DFT results

Within HSE06, CuB3P2S2 in No. 115 (remark: without LO-TO splitting) is found to have a highest Γ-point phonon frequency of 824 1/cm.

ZnTi3O7 in No. 9 was studied in HSE06 (remark: without LO-TO splitting), where its highest Γ-point phonon frequency equals 865 1/cm.

Experiment gives InP (F-43m) a highest zone-centre phonon of 304 cm⁻¹ (at room temperature, by Raman scattering, on a single crystal). InP was studied in HSE06+D3 (remark: without LO-TO splitting), where its highest Γ-point phonon frequency equals 315 1/cm.

Within r²SCAN, LiErSe2 in No. 166 (remark: without LO-TO splitting) is found to have a highest Γ-point phonon frequency of 252 1/cm.